{"formula": "B3 CaTe", "xc": "r2SCAN", "volume [Å³/atom]": 44.3, "observed": "CaTe (Fm-3m): volume = 31.93 Å³/atom (diffraction)"}
{"formula": "PdCu", "sg": "R-3m", "xc": "r2SCAN", "volume [Å³/atom]": 13.4, "observed": "PdCu (Pm-3m): volume = 13.34 Å³/atom (diffraction)"}